Computed values

TiSi4C5 (I-4m2) by GFN1-xTB (tight binding) (remark: doubtful) -> electron band mass 5.27 mₑ
wurtzite zinc sulfide (P6_3mc) by r2SCAN -> lowest optical phonon frequency at Γ (imaginary shown as negative) 73.30 cm-1
CuAlO2 (P3m1) by PBE -> lowest optical phonon frequency at Γ (imaginary shown as negative) 47.60 cm-1
SrSnO3 (Pm-3m), on the lattice of SrTiO3 by HSE06 -> computed VBM–CBM gap 4.58 eV [measured: unstrained SrSnO3 (Pnma): band gap 3.9 eV (powder, 295 K, UV-Vis-NIR reflectance)]